First-principles data

* Mn3Fe2Pt in P3m1: PBEsol+DMFT (remark: not the ground state) max. long-lived d moment (PM state) 3.641 μB, largest instantaneous d-shell moment m_inst 3.779 μB
* NiAgAl3 in Cm: r²SCAN D(E) averaged from about 0.2 eV below to about 0.2 eV above EF 0.262 states/eV per atom
* Zn4Co3Fe in P4/mmm: SevenNet-l3i5 (machine-learned potential) (remark: without LO-TO splitting) highest phonon wavenumber at q = 0 (without LO–TO splitting) 300 cm-1
* Mo2Co4VTa in P-4m2: PET-OMat-S (machine-learned potential) (remark: without LO-TO splitting) highest phonon wavenumber at q = 0 (without LO–TO splitting) 245 cm-1
* Mn2LaGeSi in I4mm: PET-OMat-S (machine-learned potential) lowest ω_opt(Γ) (< 0 if imaginary) 137.2 cm-1
* M'-LuTaO4 in P2/c, +1.5% biaxial strain in the (010) plane: GGA-PBEsol average electron effective mass 1.90 m_e
* TaLu2YO7 in Cmcm: TPSS (remark: doubtful: it includes the strain energy of another functional's geometry) ΔHf -3.48 eV/atom
* HoFe3Zn2 in P6/mmm: r²SCAN B0 104 GPa
* Pt4IrNi3 in I4/mmm: MS0 (remark: doubtful: it includes the strain energy of another functional's geometry) ΔHf -0.14 eV/atom
* C5FeO5 in C2/c, at 3 GPa: PET-MAD-S 1.6+D3(BJ) (machine-learned potential) volume 12.7 A^3/atom; vs measured: C5FeO5 (C2/c) at ambient pressure: volume 16.01 Å³/atom (diffraction)
* hexagonal cadmium telluride, +3% shear, axes [0001] and [11-20]: r2SCANh calculated Eg^dir 1.654 eV; vs measured: CdTe (P63mc): band gap 1.47 eV (film, UV-Vis absorption)
* Hg2MgS3 in Cc, ε_[010] = +2.4%, uniaxial: mBJ calculated band gap Eg 1.70 eV